{"compound": "BaTiNi₂Sb₂", "space_group": "R3m", "method": "PBEsol+SOC", "density of states within about 0.2 eV of the Fermi level [states/eV per atom]": 0.429}
{"compound": "MgZrTa₂O₈", "space_group": "Cm", "method": "DFT (PBEsol)", "remark": "doubtful", "hole mass (harmonic mean over directions) [m_e]": 1.492}
{"compound": "NaLiTaNbO6", "space_group": "R3", "method": "MACE-MPA-0 (machine-learned potential)", "lowest optical phonon at the zone centre (negative if imaginary) [cm⁻¹]": 122.5}
{"compound": "Au2Pb", "space_group": "Fd-3m", "system": "+2% biaxial strain in the (001) plane", "measured": "unstrained Au2Pb (Fd-3m): volume = 20.75 Å³/atom (diffraction)", "method": "PET-OMat-S (machine-learned potential)", "volume [Å³/atom]": 22.3}
{"compound": "rutile SnO₂", "measured": "band gap = 3.7 eV (rutile)", "method": "PBE0", "calculated smallest direct gap [eV]": 3.103}
{"compound": "InGaSe₂", "space_group": "R3m", "method": "PBE+D4", "formation energy [eV/atom]": -0.48}
{"compound": "SnGe₂O₆", "space_group": "C2/c", "system": "(001)-plane biaxial strain: +0.5%", "method": "PET-MAD-S 1.6 (machine-learned potential)", "energy relative to the unstrained cell [meV/atom]": 0.395, "mean in-plane stress, positive in tension [GPa]": 0.911}
{"compound": "NiAs2", "space_group": "C2/c", "measured": "NiAs2 (β, rammelsbergite, marcasite type, Pnnm): band gap = 0.05 eV (ceramic, thermal gap, approximate, from data at 400-500 K, resistivity vs temperature)", "method": "DFT (PBEsol)", "remark": "doubtful: the k-points may have missed a band edge, or a crossing of bands", "calculated band gap [eV]": 0.23}